| Crystal | Symmetry | System | observed | Functional | Volume [Å³/atom] |
|---|---|---|---|---|---|
| RbCsAg3AuSb2 | Cm | - | - | r²SCAN+SOC | 37.6 |
| CaCu₂Sn₂ intermetallic | C2/m, monoclinic | uniaxial [001] strain of -1% | - | MACE-MPA-0 (machine-learned potential) | 21.7 |
| Ru₂Si (ruthenium silicide) | Fm3̄m, cubic | under an applied pressure of 4 GPa | - | DFT-PBEsol | 14.2 |
| Ag3PS4 | P-43m | +1% biaxial strain in the (111) plane | unstrained Ag3PS4 (Pmn21): volume = 21.32 Å³/atom (diffraction) | PET-MAD-S 1.6 (machine-learned potential) | 22.1 |